KF (potassium fluoride) [Fm-3m, cubic] / PBEsol / volume 18.6 Å³/atom [experiment: volume 19.11 Å³/atom (diffraction)]
SnNbMoSe6 (tin niobium molybdenum selenide) [P3m1, trigonal] / SCAN / density of states within about 0.2 eV of the Fermi level 0.395 states/eV per atom
MgCdCl4, sheet / PBE+D4+SOC / ionization potential 7.86 eV
spinel Cr2CdSe4 / PBE / formation energy -0.56 eV/atom